LaCuAl3 (Fmm2) by r2SCAN+D3(BJ)-ATM+SOC -> volume 19 Å³ per atom
B2 cesium hydride by vdW-DF-C09 -> volume 26 Å³ per atom [measured: CsH (Fm-3m): volume = 32.40 Å³/atom (diffraction)]
sodium diselenide (NaSe) (P6_3/mmc) by PBEsol -> volume 25 Å³ per atom
RuCu5Ni4Co4 (Pm) by r2SCAN (remark: doubtful) -> volume 11 Å³ per atom